DFT results

Task: estimate the PBEsol result for BiCu₂TlCl₆ (R-3).
Answer: formation energy -0.8 eV/atom

Task: estimate the optB88-vdW result for GaNi₄Ca₄ (C2/m) (remark: doubtful: it includes the strain energy of another functional's geometry).
Answer: formation energy -0.4 eV/atom

Task: estimate the PET-OMAD-S (machine-learned potential) result for In₃As₂Sb (Immm).
Answer: formation energy 0.0 eV/atom

Q: What does r2SCAN give for CrBO₄ (I-4)?
A: The formation energy is -2.0 eV/atom.

Q: What does r2SCAN give for MnY₃O (P4/mbm)?
A: The formation energy is -1.3 eV/atom.

Q: What does SevenNet-0 (machine-learned potential) give for Ni₂TiSb (Fm-3m)?
A: The formation energy is -0.4 eV/atom.

Q: What does vdW-DF-cx give for SnAgAu₂ (P4/mmm)?
A: The formation energy is -0.1 eV/atom.

Task: estimate the r2SCAN result for BaPtS3 (P63/mmc).
Answer: formation energy -1.2 eV/atom

Q: What does LDA give for MnCrAs (P4/nmm) (remark: doubtful: it includes the strain energy of another functional's geometry)?
A: The formation energy is 0.0 eV/atom.

Task: estimate the WC result for In₂YRbBr₆ (R3) (remark: doubtful: it includes the strain energy of another functional's geometry).
Answer: formation energy -1.5 eV/atom

Q: What does HSE06 give for InPt₂Zr (Pm-3m) (remark: doubtful: it includes the strain energy of another functional's geometry)?
A: The formation energy is -1.0 eV/atom.

Q: What does r2SCAN give for MoTi₅CrN₇ (R3m)?
A: The formation energy is -1.5 eV/atom.

Task: estimate the PBEsol result for RuTiBaO₆ (P-31m).
Answer: formation energy -2.1 eV/atom

Task: estimate the vdW-DF3-opt2 result for Sn₂Y (Cmcm).
Answer: formation energy -0.7 eV/atom
Measurements on Sn2Y (Cmcm) find a formation enthalpy of -195 kJ/mol (give or take 0.043, at room temperature, by calorimetry).

Task: estimate the PBEsol result for Ru₂V₂Ti₂TaZr (P-4m2).
Answer: formation energy -0.3 eV/atom

Q: What does rVV10 give for GePbC (P-3m1) (remark: doubtful: it includes the strain energy of another functional's geometry)?
A: The formation energy is 0.9 eV/atom.

Q: What does HSE06 give for AuNiZr₂ (Pmc2₁)?
A: The formation energy is -0.5 eV/atom.

Q: What does PET-MAD-S 1.6 (machine-learned potential) give for ZrGe₅N₈ (I-4)?
A: The formation energy is -0.3 eV/atom.

Q: What does TPSS give for lead iron tantalate (P4/mmm) (remark: not the ground state; doubtful: it includes the strain energy of another functional's geometry)?
A: The formation energy is -1.8 eV/atom.

Task: estimate the HSE06 result for In₃MgLa₄ (R-3m).
Answer: formation energy -0.5 eV/atom

Q: What does PET-OMAD-S (machine-learned potential) give for a 2D sheet of ordered PtS₀.₅Se₁.₅?
A: The formation energy is -0.4 eV/atom.

Task: estimate the SOGGA11 result for V2Co3Pt (C2).
Answer: formation energy -0.3 eV/atom

Task: estimate the HSE06 result for Si₂CSn (Pmm2) (remark: doubtful: it includes the strain energy of another functional's geometry).
Answer: formation energy 0.9 eV/atom

Task: estimate the MACE-MPA-0+D3(BJ) (machine-learned potential) result for BGO (I4/mmm).
Answer: formation energy -1.6 eV/atom

Task: estimate the TPSS result for TaTiPb₂O₆ (P4/mmm) (remark: doubtful: it includes the strain energy of another functional's geometry).
Answer: formation energy -2.3 eV/atom

Task: estimate the PET-OMat-S+D3(BJ) (machine-learned potential) result for Ga4SbAs3 (Cmc21).
Answer: formation energy -0.2 eV/atom

Q: What does r2SCAN give for Au₃Zr (Pmmn)?
A: The formation energy is -0.6 eV/atom.

Q: What does HSE06 give for Al₂ZnCuY (I4mm) (remark: doubtful: it includes the strain energy of another functional's geometry)?
A: The formation energy is -0.5 eV/atom.

Task: estimate the HSE06 result for LaIrGa2 (Cmcm) (remark: doubtful: it includes the strain energy of another functional's geometry).
Answer: formation energy -0.8 eV/atom

Task: estimate the LDA result for ZrCoMnSi₂ (I-4m2) (remark: doubtful).
Answer: formation energy -0.7 eV/atom

Task: estimate the WC result for Ag₂BaSiTe₃Se (Cmm2).
Answer: formation energy -0.5 eV/atom

Task: estimate the PBEsol result for Pd₉Fe₂Hf (P4/mmm).
Answer: formation energy -0.3 eV/atom